At the HSE03 level, the (11-20) surface of CoAl [P3m1] (6.7 Å film) shows a calculated bandgap of 0.0 eV. Measurements on bulk CoAl (Pm-3m) find a band gap of 0 eV (metallic, no gap).
According to HSE06, the (001) surface of IrSb2 [P21/c] (6.1 Å film) has a calculated bandgap of 0.0 eV. Experiment gives bulk IrSb2 (P21/c) a band gap of 0.98 eV (polycrystal, from high-temperature transport measurements).
At the r²SCAN level, the (100) facet of Ga2Au3Y [C2/m] (15.2 Å film) shows a calculated bandgap of 0.0 eV.
According to HSE06, the (100) facet of Zn3Pd [I4/mmm] (5.7 Å film) has a calculated bandgap of 0.0 eV.
According to HSE06, RhAsSe [P213] has a calculated bandgap of 1.6 eV.
At the PBEsol level, the (11-20) facet of Al2Cu3Pt2 [R3m] (4.1 Å film) shows a calculated bandgap of 0.0 eV.
At the HSE12 level, the (010) facet of CuAgLa2 [Pmn21] (7.5 Å film) shows a calculated bandgap of 0.0 eV.
According to PBEsol, the (100) surface of YNbN2 [Pnma] (5.6 Å film) has a calculated bandgap of 0.0 eV.
At the sX-LDA level, a slab cut parallel to the (100) plane of Ba2OHI (about 12 Å thick (on the ordered crystal's own axes)) shows a calculated bandgap of 3.6 eV.
According to HSE06, a slab cut parallel to the (101) plane of AuTa (about 8 Å thick ({221} on the underlying cubic axes), with Hg for the outermost Au) has a calculated bandgap of 0.0 eV.
According to r²SCAN+rVV10, the (101) surface of Sc5Ru4In [P4/mmm] (9.4 Å film) has a calculated bandgap of 0.0 eV.
According to HSE06, an ultrathin sheet of GeSeTe [P21/m] (1 layer) has a calculated bandgap of 0.4 eV.
According to HSE06, the (110) facet of Pd2P [Cmc21] (7.9 Å film) has a calculated bandgap of 0.0 eV.
At the HSE06 level, Cu2TiF8 [P-3m1] shows a calculated bandgap of 4.1 eV.
At the PBEsol level, GaIn2Pt5 [Pbam] shows a calculated bandgap of 0.0 eV.
At the HISS level, the (110) facet of Pt4CoFe3 [P4/mmm] (3.8 Å film) shows a calculated bandgap of 0.0 eV.